DFT results

Formula	Symmetry	Case	Functional	Remark	Conduction band minimum below the vacuum level [eV]	lab value
Na2ThF6	P321	(10-10) surface, 10.4 Å film	GGA-PBEsol	-	1.38	-
trigonal indium zinc vanadium fluoride InZnVF$_{6}$(11-20) surface	P312, #149	slab thickness = 8.0 Å	GGA-PBEsol	-	4.51	-
Ga2PSb	I-42d	(110) surface, 12.3 Å film	PBEsol+D3(BJ)	-	3.98	-
trigonal GeS	P3m1, #156	freestanding sheet, 2L	rVV10	doubtful	5.10	GeS (Pnma): electron affinity 4.11 eV (photoemission ionisation energy minus band gap)
trigonal HfWSi$_{2}$C$_{4}$(11-20) surface	P3m1, #156	slab thickness = 8.0 Å	r²SCAN	-	3.89	-
tetragonal cadmium tin telluride CdSn$_{2}$Te$_{3}$(1 0 0) surface	I4/mmm, #139	slab thickness = 4.4 Å	r²SCAN	-	4.02	-
monoclinic magnesium nickel bromide Mg$_{2}$NiBr$_{6}$	C2/m, #12	freestanding sheet, 2L	HSE03	-	4.22	-
tetragonal rubidium calcium fluoride RbCaF$_{3}$(1 0 1) surface	P4/mbm, #127	slab thickness = 14.5 Å	HSE	-	1.53	-
rhombohedral potassium sodium mercury arsenide K$_{2}$Na$_{2}$HgAs$_{2}$(11-20) surface	R-3m, #166	slab thickness = 8.0 Å	MS0	-	2.39	-
orthorhombic ordered Hg$_{0.5}$Zn$_{0.5}$S(0 1 0) surface	Pmn2$_{1}$, #31	slab thickness = 8.0 Å	HSE	-	4.00	-
hexagonal CdSe(10-10) surface	-	slab thickness = 3.7 Å	r²SCAN	-	3.71	CdSe (hexagonal, P63mc): electron affinity 4.95 eV
BaZrP2	R-3m	(11-20) surface, 3.9 Å film	r2SCAN+SOC	-	2.63	-
monoclinic zirconium molybdenum selenide ZrMoSe$_{4}$	Cm, #8	freestanding sheet, layer number N = 1	HSE06+D3(BJ)	-	5.47	-
Ba2HfSe4	I4/mmm	(100) surface, 12.8 Å film	GGA-PBEsol	-	3.78	-
BeZnSe2	Pmn21	(100) surface, 9.5 Å film	r2SCAN+rVV10	-	3.27	-
monoclinic ordered Cd$_{0.2}$Zn$_{0.8}$S$_{0.4}$Te$_{0.6}$(0 1 0) surface	Cm, #8	slab thickness = 4.2 Å	GGA-PBEsol	-	3.16	-